1. Sr2Li3I7 (space group C2/m): HSE06 calculated lowest direct bandgap 4.58 eV, calculated fundamental gap including spin–orbit effects 3.96 eV
2. InBi2KO6 (space group R3): HSE06 calculated lowest direct bandgap 2.46 eV
3. AcOF (space group R-3m): HSE06 calculated lowest direct bandgap 5.88 eV
4. K2TeSe2 (space group Pmmn): HSE06 calculated lowest direct bandgap 1.62 eV
5. CuTeSCl (space group P2_1/c): HSE06 calculated lowest direct bandgap 2.13 eV
6. Al3PS3 (space group Pm): r2SCAN calculated lowest direct bandgap 2.34 eV
7. GaInSrP2 (space group P6_3mc): HSE06 calculated lowest direct bandgap 0.77 eV
8. MoTaLiO6 (space group P31c): r2SCAN calculated lowest direct bandgap 2.91 eV
9. HgBr (space group P-3m1): r2SCAN+rVV10 calculated lowest direct bandgap 1.56 eV
10. TiThCl8 (space group C2): HSE06 calculated lowest direct bandgap 3.55 eV
11. Zn2CaN2 (space group P-3m1): HSE06 calculated lowest direct bandgap 1.86 eV, calculated density 5.36 g/cm3, energy above the lowest-energy combination of other phases -52 meV/atom; vs measured: band gap = 1.8 eV (trigonal P-3m1, powder, 300 K, diffuse reflectance)
12. Cr3GaS6 (space group R3): HSE06 calculated lowest direct bandgap 1.94 eV
13. ferroelectric orthorhombic zirconia: HSE06 calculated lowest direct bandgap 5.63 eV; vs measured: ZrO2 (monoclinic, P21/c): smallest direct gap = 5.3 eV (electron energy loss spectroscopy)
14. CdSrAsH (space group P3m1): HSE06 calculated lowest direct bandgap 1.89 eV, calculated density 5.31 g/cm3, energy above the lowest-energy combination of other phases 37 meV/atom
15. ScCuTe2 (space group P3m1): HSE06+D3 calculated lowest direct bandgap 1.50 eV, calculated density 6.11 g/cm3, energy above the lowest-energy combination of other phases 32 meV/atom
16. Sn2InI4Cl (space group I4/mcm): HSE06 calculated lowest direct bandgap 2.61 eV
17. barium iron tantalate (space group R-3m): HSE06 calculated lowest direct bandgap 4.06 eV
18. VNbRb2O6 (space group P2_1/m): HSE06 calculated lowest direct bandgap 4.77 eV
19. LiInSe (space group Pnma): HSE06+D3 calculated lowest direct bandgap 0.74 eV, calculated density 5.23 g/cm3
20. PtBaH6 (space group R-3m): HSE06 calculated lowest direct bandgap 4.17 eV
21. half-Heusler RuNbSb (space group F-43m): HSE06 calculated lowest direct bandgap 2.33 eV
22. ordered In0.5Ga0.5S (space group R3m): HSE06 calculated lowest direct bandgap 2.05 eV
23. H3F6N (space group P1): HSE06 calculated lowest direct bandgap 9.33 eV
24. In2Cu3Sr4P5 (space group P-6m2): HSE06 calculated lowest direct bandgap 0.92 eV, calculated density 4.81 g/cm3
25. cesium oxotetrafluorovanadate(V) (space group P4): HSE06 calculated lowest direct bandgap 5.33 eV
26. RbHgScTe3 (space group Cmcm): HSE06 calculated lowest direct bandgap 1.47 eV
27. 1T-Sc2CCl2 (space group P-3m1): r2SCAN+rVV10 calculated lowest direct bandgap 1.41 eV
28. BiInTe3 (space group R3m): HSE06+D3 calculated lowest direct bandgap 1.06 eV, calculated density 7.63 g/cm3, energy above the lowest-energy combination of other phases 7 meV/atom
29. CaAl2Si2-type Cd2BaAs2 (space group P-3m1): HSE06 calculated lowest direct bandgap 0.98 eV; vs measured: band gap = 0.73 eV (powder, photoluminescence)
30. LaSr2H7 (space group Immm): HSE06 calculated lowest direct bandgap 2.97 eV
31. BaPtSe (space group Cmcm): HSE06 calculated lowest direct bandgap 0.95 eV, calculated density 7.85 g/cm3, energy above the lowest-energy combination of other phases 190 meV/atom
32. ordered Mg0.5Zn0.5O (space group P4/mmm): HSE06 calculated lowest direct bandgap 4.68 eV, calculated density 5.30 g/cm3, energy above the lowest-energy combination of other phases 62 meV/atom; vs measured: Mg0.5Zn0.5O (alloy, P63mc): band gap = 4.5 eV (film)